{"formula": "trigonal HfVSnS6", "sg": "P3m1", "case": "spins alternating (10-10) planes", "xc": "rev-vdW-DF2", "density [g cm⁻³]": 4.802, "mean nearest-neighbour distance [Å]": 2.498}
{"formula": "monoclinic Ga2Sb2Se3Te3", "sg": "P2/m", "xc": "HSE06+D3(BJ)", "density of states within about 0.2 eV of the Fermi energy [states/eV per atom]": 0.298}
{"formula": "rhombohedral V2Mo3", "sg": "R-3m", "xc": "HSE06 hybrid DFT", "calculated E_gap [eV]": 0.0}
{"formula": "orthorhombic La4ZnAg5", "sg": "Amm2", "xc": "r2SCAN meta-GGA", "density [g cm⁻³]": 7.420, "mean nearest-neighbour distance [Å]": 2.935, "lattice parameter a [Å]": 4.767, "b lattice parameter [Å]": 3.795, "cell length c [Å]": 28.71, "mean distance d_avg of the 3 nearest atoms from the Zn site [Å]": 2.666}
{"formula": "orthorhombic Al2SiO5", "sg": "Cmcm", "xc": "HSE06 hybrid DFT", "vt (polycrystal) [km/s]": 5.946, "θD from the mean sound velocity [K]": 941.4, "experiment": "Al2SiO5 (Pnma): Debye temperature = 900 K (calorimetric, adiabatic calorimetry below about 20 K); Al2SiO5 (andalusite, Pnnm): transverse speed of sound = 5.572 km/s (single crystal, Reuss average from single-crystal constants, Brillouin scattering)"}
{"formula": "tetragonal Ru6CoSi7", "sg": "P4/mmm", "xc": "MACE-MPA-0 (machine-learned potential)", "B0 [GPa]": 298}
{"formula": "LaHgGa2Al4", "sg": "P4/mmm", "xc": "HSE12s", "calculated E_gap [eV]": 0.0}
{"formula": "monoclinic In2Ga2SSe5", "sg": "Cm", "xc": "HSE06+D3(BJ)", "calculated direct band gap [eV]": 1.048}
{"formula": "triclinic Sb4Ta2O11", "sg": "P-1", "xc": "HSE12s", "calculated E_gap [eV]": 3.8}
{"formula": "hexagonal LaCuGe", "sg": "P-6m2", "case": "-0.75% biaxial strain in the (0001) plane", "xc": "DFT (PBEsol)", "lowest zone-center optical phonon frequency (negative if imaginary) [cm^-1]": 101.6}
{"formula": "W2MoCo2Ni7", "sg": "C2/m", "case": "-3% biaxial strain in the (010) plane", "xc": "HSE12s", "density of states within about 0.4 eV of the Fermi energy [states/eV per atom]": 0.580}
{"formula": "tetragonal CuZnHgBS4", "sg": "I-4", "xc": "r2SCAN meta-GGA", "formation energy from the elements [eV per atom]": -0.5}